First-principles data

Crystal, Symmetry, Method, Remark, Result, experimental value
monoclinic Sr2CrOsO6, "P21/m, monoclinic", r²SCAN+U, -, density 7.15 g/cm³; E_compound − E_competing phases 28 meV per atom, -
Cs2Ni3S4, Fmmm, PBE, -, mean atomic volume 26 Å³/atom, -
triclinic Sm4Fe3GeO12, "P-1, triclinic", HSE06, 4f levels left out, calculated direct gap E_g^dir 1.97 eV, -
orthorhombic Lu7Ir2Te2, "Imm2, orthorhombic", PBE, -, density 11.10 g/cm³; E_compound − E_competing phases -50 meV per atom; atomization energy per atom 5.31 eV/atom; electronic density of states at the Fermi level N(E_F) 0.59 per eV per atom, -
Al3AsO6, R-3, r²SCAN+rVV10, without LO-TO splitting, maximum zone-center phonon frequency (no LO-TO splitting) 862 cm⁻¹, -
cubic Laves phase TiBe2, -, PBEsol, -, highest magnetic moment on any atom 0.72 μ_B; μ_0M 0.38 T; magnitude of the spin polarization at the Fermi level 2 %; magnetic energy difference ΔE = E_other − E_FM (lowest-energy other order) 29 meV per magnetic atom, -
tetragonal LiMnGaF6, "P42nm, tetragonal", r²SCAN+U, -, current spin polarization P (maximized over direction) 0.0 %; maximum altermagnetic spin splitting 0.00 eV; average AM spin splitting 0.000 eV; altermagnetic (AM) stabilisation energy ΔE = min(E_non-AM) − min(E_AM) -0.3 meV per magnetic atom, -
Cd2Sb3Br, C2/c, HSE06, -, calculated bandgap 1.4 eV, -
tetragonal CaCdBi2, "I4/mmm, tetragonal", r²SCAN+rVV10, -, magnetization M 0.0 Bohr magnetons per atom, -
Ag2Mo2O7, P-1, r²SCANh, -, calculated bandgap 2.9 eV, band gap = 2.63 eV (diffuse reflectance)
monoclinic Ta2V3Os3, "Pm, monoclinic", r²SCAN, -, ΔH_f -0.3 eV/atom, -
PtGaI7, Cm, r²SCAN+D4, -, mean atomic volume 40 Å³/atom, -
trigonal SnCl2, "P3, trigonal", optB86b-vdW, -, density 4.12 g/cm³; E_compound − E_competing phases 14 meV per atom, "SnCl2 (orthorhombic, Pnma): density = 3.95 g/cm³ (298 K)"
CdSnSBr2, Cmcm, r²SCAN+rVV10, -, density 5.19 g/cm³; E_compound − E_competing phases -5 meV per atom; atomization energy per atom 3.01 eV/atom, CdSnSBr2 (orthorhombic): density = 5.227 g/cm³ (calculated from X-ray cell)
NaLiMnS2, P3m1, r²SCAN+rVV10, -, mean atomic volume 19 Å³/atom, -
RbRu2O4F3, C2, r²SCAN+rVV10, -, calculated direct gap E_g^dir 0.84 eV, -